## Sc<sub>4</sub>InAl<sub>2</sub>N<sub>7</sub> [R-3m, #166], at a pressure of 1.5 GPa
GGA-PBEsol results
average volume per atom: 10.5 Å3/atom

## Pb<sub>4</sub>Zn<sub>3</sub>Se<sub>7</sub> [R3m, #160], at a pressure of 4 GPa
GGA-PBEsol results
computed band-gap energy: 0.00 eV

## Sc<sub>6</sub>Co<sub>3</sub>AsP<sub>2</sub> [C2, #5], at a pressure of 10 GPa
r²SCAN results
distance from scandium to the furthest atom in its first coordination sphere: 2.793 angstrom
relative volume change: -7.286 %

## WSSe [Pm], +0.75% uniaxial strain along [001]
r2SCAN+D3(BJ) results
average volume per atom: 19.4 Å3/atom

## Ca3GeO [Imma], +2% uniaxial strain along [100]
optB88-vdW results
remark: doubtful: the gap is so narrow that the bands may be crossed or inverted
computed band-gap energy: 0.04 eV
lab value: unstrained Ca3GeO (Imma): band gap 0.8 eV (powder, diffuse reflectance)

## MgTiN<sub>2</sub> [Pnma, #62]
SG4 results
directional harmonic mean hole mass ⟨1/m<sub>h</sub>*⟩⁻¹: 0.400 mₑ

## C<sub>7</sub>H<sub>8</sub>S [P2<sub>1</sub>, #4], +2.4% (010) biaxial strain
r2SCAN+D3(BJ) results
lattice constant a: 5.617 angstrom
lattice constant b: 4.693 angstrom
lattice parameter c: 12.75 angstrom
crystal density: 1.236 g cm⁻³
nearest-neighbor distance averaged over all atoms: 1.137 angstrom
minimum distance from H to its nearest neighbors: 1.082 angstrom

## Ba2CoNiN2 [Pmmm]
HSE results
magnetic moment: 0.17 μB per atom

## GaAl<sub>6</sub>NAs<sub>6</sub> [Cm, #8]
r²SCAN results
lattice constant a: 16.72 angstrom
lattice constant b: 3.891 angstrom
lattice parameter c: 9.500 angstrom
crystal density: 4.013 g cm⁻³
nearest-neighbor distance averaged over all atoms: 2.299 angstrom
lattice angle β of the conventional cell: 111.4 deg

## CrCu5As [P4/mmm]
WC results
remark: not the ground state
mean density of states in a window of roughly ±0.2 eV centred on E<sub>F</sub>: 0.567 states/eV per atom
electron spin polarization in an energy window around E<sub>F</sub>: 7.92 %
largest on-site spin moment: 3.124 μ_B

## trigonal Se [P3121], +4.5% uniaxial strain along [11-20]
rev-vdW-DF2 results
average volume per atom: 25.8 Å3/atom
lab value: unstrained Se (P3221): volume 27.10 Å³/atom (diffraction)

## RaSr<sub>4</sub>O<sub>5</sub> [C2/m, #12]
GGA-PBEsol results
average volume per atom: 18.1 Å3/atom

## Ba2CuInO3S [P4/nmm], +3% shear strain between [110] and [001]
MN15 results
remark: doubtful: the cells may differ in a second way, such as a distortion that only some of them made, so their differences needn't come from the stated change
computed lowest direct band-gap energy E<sub>dir</sub>: 3.372 eV

## Bi<sub>3</sub>GaS<sub>3</sub>Te<sub>3</sub> [Pm, #6]
GW (G0W0 from r2SCAN) results
computed band-gap energy: 1.09 eV

## CaTiIrAl [P-42m, #111]
r²SCAN results
average volume per atom: 17.0 Å3/atom

## In<sub>4</sub>PAsSb<sub>2</sub> [I-42m, #121]
revPBE0 results
remark: doubtful: it includes the strain energy of another functional's geometry
energy difference ΔE with respect to the P-4m2 ordered configuration: -6.970 meV atom⁻¹

## Fe2Si8As3P5 [P1], P1 order with 53% unlike pairs
GGA-PBEsol results
average volume per atom: 16.4 Å3/atom

## RuCuAl3 [I4mm]
GGA-PBEsol results
average volume per atom: 13.5 Å3/atom

## ScGe<sub>3</sub>S<sub>6</sub>H<sub>3</sub> [R3m, #160]
HSEsol results
computed lowest direct band-gap energy E<sub>dir</sub>: 2.064 eV

## Na<sub>2</sub>BrI [Imma, #74]
MS0 results
average volume per atom: 29.7 Å3/atom

## Ga4S3Se2Te [Cm]
rev-vdW-DF2 results
formation enthalpy: -0.50 eV/atom

## wurtzite HgTe
GGA-PBEsol results
polycrystalline shear modulus in the Voigt-Reuss-Hill approximation: 13.66 GPa
VRH Young's modulus: 36.98 GPa
single-crystal elastic constant C11: 61.51 GPa
single-crystal elastic constant C12: 35.91 GPa
single-crystal elastic constant C13: 27.72 GPa
single-crystal elastic constant C33: 73.27 GPa
lab value: HgTe (F-43m): shear modulus 14.6 GPa (290 K, Hill average from single-crystal stiffnesses), Young's modulus 39.4 GPa (290 K, Hill average from single-crystal stiffnesses)

## AlGa<sub>3</sub>P<sub>2</sub>As<sub>2</sub> [R3m, #160]
MACE-MPA-0 (machine-learned potential) results
average volume per atom: 22.1 Å3/atom

## SrPb<sub>3</sub>Zr<sub>2</sub>S<sub>4</sub>Te<sub>4</sub> [Amm2, #38]
GGA-PBEsol results
remark: doubtful: the gap is so narrow that the bands may be inverted
electron band mass: 0.21 mₑ

## HfCrAl<sub>6</sub> [P4/mmm, #123]
MACE-MPA-0 (machine-learned potential) results
single-crystal elastic constant C44: 98.55 GPa
Poisson's ratio (Hill): 0.226
isotropic aggregate V<sub>P</sub>: 6.624 km s⁻¹
polycrystalline shear wave velocity: 3.940 km s⁻¹
elastic Debye temperature θ<sub>D</sub>: 518.4 K

## CsRbNaYCl<sub>6</sub> [F-43m, #216], -1.6% (001) biaxial strain
GGA-PBEsol results
elastic strain energy: 2.930 meV atom⁻¹
mean in-plane stress σ<sub>∥</sub> (positive = tensile): -0.903 GPa

## Zn<sub>2</sub>Si<sub>2</sub>Bi<sub>3</sub>Sb [C2, #5]
HSE results
remark: doubtful: it includes the strain energy of another functional's geometry
formation enthalpy: 0.13 eV/atom

## Ag<sub>6</sub>TaNbS<sub>8</sub> [P-4m2, #115]
BEEF-vdW results
computed lowest direct band-gap energy E<sub>dir</sub>: 1.782 eV

## Mo2Ag2NiAl3 [P4mm]
r²SCAN results
mean density of states in a window of roughly ±0.2 eV centred on E<sub>F</sub>: 0.436 states/eV per atom
electron spin polarization in an energy window around E<sub>F</sub>: -0.39 %
polycrystalline shear modulus in the Voigt-Reuss-Hill approximation: 65.91 GPa
VRH Young's modulus: 172.8 GPa
single-crystal elastic constant C11: 217.4 GPa
single-crystal elastic constant C12: 163.6 GPa

## Al3W3Mo2 [Cmm2]
EAM (force field) results
remark: doubtful: it relaxed to a cell whose proportions differ from the given one's by over 8%
average volume per atom: 16.6 Å3/atom

## La<sub>3</sub>CuZrS<sub>7</sub> [P6<sub>3</sub>, #173], ε<sub>biax</sub> = +2.4% in the (10-10) plane, all other strains zero
GGA-PBEsol results
directional harmonic mean hole mass ⟨1/m<sub>h</sub>*⟩⁻¹: 1.322 mₑ
elastic strain energy: 9.588 meV atom⁻¹
mean in-plane stress σ<sub>∥</sub> (positive = tensile): 2.641 GPa

## HfTiNi<sub>2</sub>Ge<sub>4</sub> [P4mm, #99]
HSE results
formation enthalpy: -0.49 eV/atom